tetragonal BaSrHfSnO$_{6}$ [P4$_{2}$/mmc, #131] by DFT (PBEsol) → mean electron effective mass 0.35 electron masses
cubic Cr [Im$\bar{3}$m, #229] by DFT (PBEsol) → density of states within about 0.2 eV of the Fermi level 0.687 states/eV per atom, mean Fermi velocity 5.359 10⁵ m/s, shear modulus (Hill average) 134.7 GPa, Young's modulus (Hill average) 348.6 GPa, elastic constant C11 534.8 GPa, elastic constant C12 156.9 GPa [measured: shear modulus = 115.3 GPa (bcc), Young's modulus = 289 GPa (293 K), C11 = 348 GPa (bcc), C12 = 67.8 GPa (single crystal, 300 K)]
trigonal Cs$_{2}$PtC$_{2}$ [P$\bar{3}$m1, #164] by GW (G₀W₀@PBE) → calculated smallest direct gap 1.789 eV
orthorhombic MoSnSe$_{4}$ [Imma, #74] by MS2 → density of states within about 0.4 eV of the Fermi level 0.514 states/eV per atom